Calculated properties

Task: estimate the DFT-r2SCAN result for a (110) slab of AlNiRuTi (space group P4mm) (4.3 Å film).
Answer: work function Φ 4.6 eV

Q: What does DFT-PBEsol give for a (001) slab of ordered In0.5Ga0.5Bi (space group P-4m2) (4.8 Å film)?
A: The surface energy is 0.3 J/m2.

Task: estimate the SCAN result for a slab cut parallel to the (0001) plane of NbSi2 (about 13 Å thick).
Answer: density of states N(E) averaged over approximately E_F ± 0.2 eV 0.635 states/eV per atom

Task: estimate the DFT-PBEsol result for zinc substituting for yttrium in YGa3N4 (space group P-43m) (1 in 4).
Answer: total spin magnetic moment of the cell 1 μ_B and highest spin magnetic moment among all atomic sites 0.125 μ_B

Task: estimate the vdW-DF-cx result for a 2D sheet of 2H-WSSe (space group P63mc) (2 layers) (remark: doubtful).
Answer: ionization potential (IP) 4.5 eV

Task: estimate the MACE-MPA-0+D3(BJ) (machine-learned potential) result for a sheet of Al2TeSe (space group R3m) (2 layers).
Answer: cleavage energy E_cl 0.3 J/m2

Q: What does DFT-PBEsol give for a (001) slab of PtSn4-type Sn4Ir (12.6 Å film)?
A: The surface energy is 1.1 J/m2.

Task: estimate the DFT-PBE result for NiMgO2 (space group C2/m) (remark: doubtful).
Answer: a 15.49 angstrom, b-axis lattice constant 2.994 angstrom and unit-cell parameter c 5.145 angstrom

Q: What does HSE03 give for carbon substituting for nitrogen (next to 4 In, 1 Sc and 1 Y) in ordered YSc0.5In0.5N2 (space group P4mm) (1 in 16)?
A: The theoretical largest eigenvalue gap in the neighborhood of the Fermi level is 0.887 eV and the theoretical highest occupied to lowest unoccupied eigenvalue gap is 0.000 eV.

Q: What does HSE06@PBE give for a slab cut parallel to the (110) plane of TlI (about 15 Å thick, with Rb for the outermost Tl)?
A: The ionization potential (IP) is 5.1 eV.

Q: What does DFT-PBEsol give for the (100) surface of TaAs (space group I41md) (6.9 Å film)?
A: The work function Φ is 4.9 eV.

Task: estimate the PBE+D3 result for a (11-20) slab of Al3PAs2 (space group P3m1) (6.0 Å film).
Answer: EA 4.9 eV

Task: estimate the DFT-PBE result for a (100) slab of ordered Zr0.5Ti0.5Si (space group Pmn21) (5.6 Å film).
Answer: average nearest-neighbor distance 2.502 angstrom, height difference between the highest and lowest nuclei in the film 3.919 angstrom and minimum nearest-neighbour distance 2.396 angstrom

Task: estimate the PBE+D3(BJ) result for neutral antisite sulfur on the tungsten sublattice (site 2 of 3) in ordered W0.75Mo0.25STe (space group P3m1) (36-atom cell).
Answer: average nearest-neighbor outward relaxation at the defect site 0.080 angstrom and largest displacement magnitude among host-lattice atoms 0.238 angstrom

Q: What does DFT-PBEsol give for a (110) slab of rock-salt HoS (3.9 Å film) (remark: doubtful: it includes the strain energy of another functional's geometry)?
A: The surface energy is 1.2 J/m2.

Task: estimate the DFT-PBEsol result for Hf3C2N (space group C2/m) (remark: without LO-TO splitting).
Answer: highest optical phonon frequency at Γ 697 cm⁻¹

Task: estimate the HSE06@PBE result for a (100) slab of Cd2PbS3 (space group Imm2) (6.3 Å film).
Answer: EA 3.3 eV

Task: estimate the WC result for a slab cut parallel to the (001) plane of ordered Hf0.5Ti0.5O2 (about 7 Å thick (on the ordered crystal's own axes), with Se for the outermost O).
Answer: ionization potential (IP) 6.0 eV

Task: estimate the DFT-PBE result for aluminum substituting for silicon in β-Si3N4 (1 in 12).
Answer: energy of substitution 1.3 eV

Task: estimate the DFT-PBE result for indium substituting for tin (site 1 of 5) in ordered Sn0.5Ge0.5 (space group Imm2) (10% In) (remark: doubtful).
Answer: density of states N(E) averaged over approximately E_F ± 0.4 eV 0.184 states/eV per atom

Q: What does DFT-PBEsol give for silicon substituting for aluminum in AlTi3C (space group Pm-3m) (1 in 8)?
A: The a is 4.134 angstrom, the average bond length at the dopant site (12 nearest neighbors) is 2.877 angstrom and the relative change in mean atomic volume is -0.551 %.

Q: What does DFT-r2SCAN give for Al substituting for In in ThNiIn (space group P31m) (1 in 9)?
A: The density of states N(E) averaged over approximately E_F ± 0.4 eV is 0.562 states/eV per atom.

Q: What does DFT-PBE give for chalcopyrite ZnGeP2 (space group I-42d)?
A: The atomic volume is 21 Å³ per atom.
In experiments on ZnGeP2 (I-42d), the volume is 20.05 Å³/atom (diffraction).

Task: estimate the r2SCANh result for a (110) slab of rutile TiO2 (space group P42/mnm) (16.2 Å film).
Answer: theoretical energy gap 2.9 eV
As measured, bulk TiO2 (rutile, P42/mnm) has a band gap of 3.0 eV (bulk).